First-principles data

[DFT (r2SCAN)] γ-dicalcium silicate: fraction of the positive contribution to thermal expansion canceled by modes with negative Grüneisen parameters at 300 K (r2SCAN) = 7 %, direction-averaged CLTE at 300 K (full QHA with r2SCAN) = 8.2 ppm/°C, average αK_T from 300 to 1000 K calculated with r²SCAN = 2.66 MPa/K [experiment: Ca2SiO4 (β, P21/c): linear thermal expansion coefficient = 14.4 10⁻⁶/K (mean over a temperature range)]
[DFT (r2SCAN)] triclinic Ag3Mo3O9(AsO4) (No. 2), (0 1 -1) facet: E_surf = 0.3 J/m^2
[r2SCAN+rVV10] Rb2S3 (Cmc21): hydrostatic piezoelectric strain constant = 0.8 pC/N, minimum principal converse piezoelectric coefficient d with the field along the polar axis = -4.74 pC/N, maximum shear piezoelectric coefficient = 13.7 pC/N, k²_max (thickness-shear mode) = 1.2 %
[r2SCAN+rVV10] Ga3O3N (R-3m), (10-10) surface (remark: may be polar): E_surf = 2.6 J/m^2
[Meep, on r2SCAN+rVV10 with the gap of HSE06] Ga3AlSb4 (P-43m): extinction ratio of the wire-grid polariser at a wavelength of 193 nm = 14.0 dB, wire grid polarizer transmission (193 nm) = 33 %
[DFT (r2SCAN)] orthorhombic Lu3Cu4Si4 (No. 71): ratio of the second-largest to the largest principal plasma energy = 0.75, solar absorption efficiency of a flat surface = 50 %, visible light transmittance of a film 10 nm thick = 24 %, Q_LSP (−ε′/ε″) at 633 nm = 0.00, reflectance at 633 nm = 50 %, reflectivity difference ΔR between polarisations at λ = 633 nm = 3 points
[r2SCAN+rVV10] La4P3S (Cmmm): signed spin polarisation of the current (majority +, minority −) = 0.00 %, rms electron velocity at the Fermi level = 6.99 10⁵ m/s, lowest intraband plasma frequency over all polarization directions = 3.40 eV, resistivity × mean free path (ρλ) = 29.4 10⁻¹⁶ Ω m², minimum ρλ over the transport axes = 28.9 10⁻¹⁶ Ω m², (ρλ)_max (worst axis) = 30.3 10⁻¹⁶ Ω m²
[DFT (r2SCAN)] hexagonal InNbS2 (No. 187): ratio of the second-largest to the largest principal plasma energy = 1, solar absorption efficiency of a flat surface = 56 %, visible light transmittance of a film 200 nm thick = 0.00 %, Q_LSP (−ε′/ε″) at 555 nm = 0.00, reflectance at 555 nm = 41 %, reflectivity difference ΔR between polarisations at λ = 555 nm = 14 points
[Boltzmann equation in r2SCAN+rVV10] rhombohedral Bi2GeTe4 (No. 166): mean relative phonon linewidth at 300 K (BTE, r2SCAN) = 8.61 %
[hybrid DFT (HSE06)] tetragonal AgMg2GaSe4 (No. 121): theoretical bandgap energy = 2.5 eV
[Boltzmann equation in r2SCAN] Ag2CdGeTe4 (I-42m), temperature: 300 (remark: without scattering by electrons): Tr(κL)/3 at 300 K from DFT (r2SCAN) and the Boltzmann transport equation = 1.08 W/mK, smallest principal value of the lattice thermal conductivity tensor at 300 K calculated with the r²SCAN functional = 0.95 W/mK, κL,max/κL,min (r2SCAN, 300 K) = 1.21
[DFT (r2SCAN)] triclinic Na3V4O12 (No. 1): atomic volume = 13 Å3/atom
[DFT (r2SCAN)] rhombohedral MgPtO3 (No. 161): E_f = -1.6 eV/atom
[perturbation theory (r2SCAN)] monoclinic Zn2Sn2SbP3 (No. 5): ε∞ used in AMSET = 12.3
[r2SCAN+rVV10] rhombohedral Sn3Te4 (No. 166): sliding energy barrier = 1.78 meV/Å², interlayer sliding barrier (at the harder gap if there are two) = 1.78 meV/Å²
[DFT (r2SCAN)] orthorhombic LaGeSi (No. 74): ρ_calc = 5.79 g/cm^3, formation energy with respect to competing phases = 17 meV atom⁻¹, cohesive energy = 4.88 eV/atom, DOS at EF = 0.47 per eV per atom
[hybrid DFT (HSE06)] Ca2ZnAsN (P21/m): atomic volume = 20 Å3/atom
[DFT (r2SCAN)] monoclinic Fe6Ga (No. 12): net spin moment = 2.2 μB/atom
[DFT (r2SCAN)] trigonal LaAl2Si2 (No. 164): ρ_calc = 3.80 g/cm^3, formation energy with respect to competing phases = -6 meV atom⁻¹, cohesive energy = 4.55 eV/atom, DOS at EF = 0.36 per eV per atom
[DFT (r2SCAN)] monoclinic Ca8Fe3N8 (No. 12): net spin moment = 0.1 μB/atom
[DFT (r2SCAN)] tetragonal Tm2CdIn5 (No. 123), spin-orbit: if heavy: ρph(300 K) along the best-conducting direction (r2SCAN, SOC-corrected where applicable) = 12.67 micro-ohm cm, r2SCAN electrical resistivity anisotropy ratio (max/min, including any SOC correction) = 1.09, Ziman resistivity ρe-ph at T = 77 K (r²SCAN plus SOC correction, if any) = 2.66 micro-ohm cm, r2SCAN phonon-limited temperature coefficient of resistivity α at 300 K with any correction for spin-orbit coupling = 0.345 % per K, electron Drude lifetime τD at T = 300 K from r2SCAN, with spin–orbit correction if any = 11.3 fs, Drude plasma energy at the r2SCAN level, with any correction for the spin-orbit interaction = 5.77 eV
[the Bethe-Salpeter equation for an X-ray absorption spectrum (on r2SCAN's bands)] jeppeite (potassium hexatitanate) (remark: at one of O's 7 sites): BSE-calculated cross-section σ at the first peak of the oxygen K-edge NEXAFS spectrum = 2.51 Mb
[DFT (r2SCAN)] cubic PtAg3 (No. 221), (2 2 1) facet: workfunction = 4.6 eV
[DFT (r2SCAN)] huanzalaite (magnesium tungstate): lattice thermal conductivity along the most conductive direction at 300 K (BTE, r2SCAN) = 10.28 W/mK, lattice thermal conductivity enhancement on isotopic purification at 300 K (r2SCAN) = 0.99 %
[DFT (r2SCAN)] tetragonal calcium titanate (No. 140): E_f = -3.4 eV/atom [experiment: CaTiO3 (β): formation enthalpy = -1660.6 kJ/mol, or -3.4423 eV/atom (298 K)]
[DFT (r2SCAN)] tetragonal ZrNb2Al4 (No. 139): λ⟨ω²⟩ (r2SCAN, with any SOC correction) = 73 meV², α²F-weighted log-average phonon energy from r2SCAN, including any correction for SOC = 20.8 meV
[DFT (r2SCAN)] hexagonal ZrAgZn (No. 194): net spin moment = 0.0 μB/atom
[Boltzmann equation in r2SCAN] orthorhombic Cd4ZnO5 (No. 36), temperature: 600: mean relative phonon linewidth at 600 K (BTE, r2SCAN) = 4.17 %
[DFT-PBEsol] tetragonal CaY2O2 (No. 139): shear modulus = 23 GPa, Young's modulus of elasticity = 59 GPa
[DFT (r2SCAN)] orthorhombic YPS (No. 62): ρ_calc = 4.20 g/cm^3, formation energy with respect to competing phases = -41 meV atom⁻¹, cohesive energy = 5.29 eV/atom
[DFT (r2SCAN)] orthorhombic zinc germanate (Zn2GeO4) (No. 62), (3 1 0) facet: E_surf = 0.8 J/m^2
[DFT (r2SCAN)] neodymium aluminate perovskite (No. 167): κph,a (300 K, r2SCAN BTE) = 6.64 W/mK, phonon thermal conductivity along b at 300 K from r²SCAN Boltzmann transport calculations = 6.64 W/mK, r2SCAN BTE lattice thermal conductivity along c at 300 K = 10.13 W/mK, MFP below which phonons contribute 50% of κ_lat at 300 K (r²SCAN, BTE) = 4.9 nm, isotropic average of the lattice thermal conductivity tensor at 300 K without isotopic disorder (phonon Boltzmann equation, r2SCAN meta-GGA) = 7.85 W/mK, four-phonon contribution to the total scattering rate of heat-carrying phonons at 300 K (BTE, r2SCAN) = 10.7 % [experiment: thermal conductivity = 7.5 W/(m K) (295 K)]